Calculated properties

Formula & Symmetry & Method & Result & measured \\
\hline
Ca2CdSnN & P4/mmm & PBEsol & elastic stiffness coefficient c33 88.79 GPa; elastic stiffness coefficient c44 44.01 GPa; directionally averaged bare plasma frequency 4.627 eV; basal-plane Drude plasma energy ħω_p 4.644 eV; Drude plasma energy ħω_p along the c axis 4.594 eV; product of resistivity and electron mean free path, averaged over directions 13.49 10⁻¹⁶ Ω m² & - \\
B2 RuAl & Pm-3m & PBEsol & volume per atom 13.2 Å^3/atom & volume 13.39 Å³/atom (diffraction) \\